Q: What does PET-OMat-S+D3(BJ) (machine-learned potential) give for MgAl2Se4 [P-42m, tetragonal]?
A: The atomic volume is 24.6 A^3/atom.

Task: estimate the DFT (PBEsol) result for MgHgZn2Te4 [Cm, monoclinic].
Answer: atomic volume 30.8 A^3/atom

Task: estimate the PET-OMat-S (machine-learned potential) result for HfTiGe2 [P2/m, monoclinic].
Answer: atomic volume 17.6 A^3/atom

Task: estimate the DFT-LDA result for Y2RuSi [P4/mmm, tetragonal].
Answer: atomic volume 19.4 A^3/atom

Q: What does DFT-LDA give for HfSn2S4Se2 [P-3m1, trigonal]?
A: The atomic volume is 22.5 A^3/atom.

Q: What does HISS give for Ba2N2Br [C2/c, monoclinic]?
A: The atomic volume is 24.8 A^3/atom.

Task: estimate the EAM (force field) result for W3Mo3Al2 [P-4m2] (remark: doubtful: it relaxed to a cell whose proportions differ from the given one's by over 8%).
Answer: atomic volume 16.2 A^3/atom

Task: estimate the hybrid DFT (HSE06) result for MgCdZnS3 [Cm].
Answer: atomic volume 22.6 A^3/atom

Task: estimate the HSEsol result for CuCdAs [P63mc, hexagonal].
Answer: atomic volume 20.2 A^3/atom

Q: What does DFT (r2SCAN) give for TiCuSiP [P4/nmm, tetragonal]?
A: The atomic volume is 13.6 A^3/atom.

Task: estimate the DFT (PBEsol) result for In3GaSbAs3 [P3m1, trigonal].
Answer: atomic volume 28.3 A^3/atom

Q: What does DFT (PBEsol) give for Ca2CuO3 [Immm, orthorhombic] (under biaxial strain of -1% in the (100) plane)?
A: The atomic volume is 12.0 A^3/atom.
In experiments on unstrained Ca2CuO3 (Immm), the volume is 12.56 Å³/atom (diffraction).

Task: estimate the DFT (PBEsol) result for KNa2Au3As2 [R-3m, rhombohedral].
Answer: atomic volume 23.5 A^3/atom

Q: What does HSE12s+SOC give for HfPdCuGa2 [I-4m2]?
A: The atomic volume is 16.2 A^3/atom.

Task: estimate the rev-vdW-DF2 result for RuPSe [P21/c].
Answer: atomic volume 16.7 A^3/atom

Q: What does SevenNet-l3i5 (machine-learned potential) give for Ca4Cu4Sb3As [I4mm, tetragonal]?
A: The atomic volume is 22.6 A^3/atom.

Q: What does hybrid DFT (HSE06) give for Na3VS2Se2 [Fmm2, orthorhombic]?
A: The atomic volume is 23.6 A^3/atom.

Task: estimate the PET-MAD-S 1.6 (machine-learned potential) result for Mg5ZnO6 [P4/mmm, tetragonal] (at a pressure of 3 GPa).
Answer: atomic volume 9.2 A^3/atom

Task: estimate the rVV10 result for SrW2Si2C [P4/mmm, tetragonal].
Answer: atomic volume 17.0 A^3/atom

Q: What does DFT (PBEsol) give for A15 Nb3Rh (under biaxial strain of +1.5% in the (001) plane)?
A: The atomic volume is 17.0 A^3/atom.
Measurements on unstrained Nb3Rh (Pm-3n) find a volume of 16.73 Å³/atom (diffraction).

Q: What does MACE-MPA-0 (machine-learned potential) give for EuMg2Au [Cmcm, orthorhombic]?
A: The atomic volume is 25.0 A^3/atom.

Task: estimate the DFT (PBEsol) result for Pd3Se2 [R32, rhombohedral].
Answer: atomic volume 18.3 A^3/atom

Q: What does r²SCAN+SOC give for CuGeTe [Pmn21, orthorhombic]?
A: The atomic volume is 21.2 A^3/atom.

Task: estimate the DFT-LDA result for InGa3Se4Te2 [Cm].
Answer: atomic volume 27.1 A^3/atom